1. tetragonal LaTaO4 (P-4m2, #115): PBEsol calculated smallest direct gap 2.474 eV
2. rhombohedral Ni3Fe (R-3m, #166), -0.5% (11-20) biaxial strain: PET-OMat-S (machine-learned potential) atomic volume 10.9 Å³ per atom [lab value: unstrained Ni3Fe (Pm-3m): volume 11.14 Å³/atom (diffraction)]
3. C54 TiSi2 (Fddd), +3.6% biaxial strain in the (001) plane: PBEsol lattice parameter a 4.933 Å, b lattice parameter 8.477 Å, unit-cell edge length c 8.424 Å, density ρ 3.923 g/cc, average distance from each atom to its closest neighbor 2.537 Å, shortest Ti–neighbor distance in the first coordination shell 2.545 Å [lab value: TiSi2 (Fddd): a = 4.8, b = 8.27, c = 8.55 Å (quoted from Rosenkranz and Frommeyer, on the paper's own axes); unstrained TiSi2 (orthorhombic, Fddd): density 3.9 g/cm³]
4. In2Ga2PSb3 (R3m): PET-OMAD-S (machine-learned potential) single-crystal elastic constant C44 19.16 GPa, Poisson's ratio νH in the Hill approximation 0.306, hardness (Vickers, empirical estimate) 3.167 GPa, polycrystalline longitudinal sound velocity 3.720 km/s, transverse wave speed cT in a polycrystalline solid 1.965 km/s, elastic Debye temperature θD 212.3 K
5. rhombohedral KLiBi2O6 (R32, #155): PBE formation energy -0.96 eV per atom
6. trigonal Cd2ZnSeTe2 (P3m1, #156), +0.75% (0001) biaxial strain: Stillinger-Weber (force field) atomic volume 30.2 Å³ per atom
7. tetragonal ScLi2 (I4/mmm, #139), at the lattice parameters of ScAg2: PBEsol frequency of the lowest Γ-point optical mode (negative values denote imaginary frequencies) 284.9 cm⁻¹
8. 4H-SiC (P63mc), started as P63mc (form 1): PBEsol density ρ 3.223 g/cc, average distance from each atom to its closest neighbor 1.884 Å, lattice parameter a 3.078 Å, unit-cell edge length c 10.07 Å, minimum Si–neighbor distance d_min 1.883 Å [lab value: density 3.21 g/cm³ (4H), a = 3.07 Å (4H, 300 K)]
9. trigonal MgCd3O4 (P3m1, #156), ε_[0001] = -0.5%, uniaxial: GLLB-SC calculated VBM–CBM gap 1.44 eV
10. thortveitite-type In2Ge2O7 (C2/m), +2.4% biaxial strain in the (010) plane: PBE+D3 calculated smallest direct gap 1.525 eV [lab value: unstrained In2Ge2O7 (C2/m): band gap 4.43 eV]
11. triclinic HfZrS4 (P1, #1): rev-vdW-DF2 (remark: doubtful: it relaxed to a cell whose proportions differ from the given one's by over 8%) atomic volume 22.2 Å³ per atom
12. rhombohedral ScY2Al2N5 (R3m, #160): SevenNet-l3i5 (machine-learned potential) K0 141 GPa
13. monoclinic Sc2GaAl2Sb5 (Cm, #8), Cm-type order, 50% pairs of dissimilar atoms: LDA (remark: doubtful: it includes the strain energy of another functional's geometry) formation energy -0.25 eV per atom
14. rhombohedral RuNiGe4 (R-3m, #166): vdW-DF-cx D(E) averaged from about 0.2 eV below to about 0.2 eV above EF 0.485 states/eV per atom
15. Au (Fm-3m), +1.6% uniaxial strain along [001]: PBEsol density ρ 19.21 g/cc, average distance from each atom to its closest neighbor 2.865 Å, shortest Au–neighbor distance in the first coordination shell 2.865 Å, distance from gold to the furthest atom in its first coordination sphere 2.899 Å, average transverse strain -0.731 % [lab value: unstrained Au (Fm-3m): density 19.3 g/cm³ (pure)]
16. kesterite Cu2ZnSnSe4: PBE+D3(BJ) atomic volume 23.3 Å³ per atom [lab value: Cu2ZnSnSe4 (I-42m): volume 22.93 Å³/atom (diffraction)]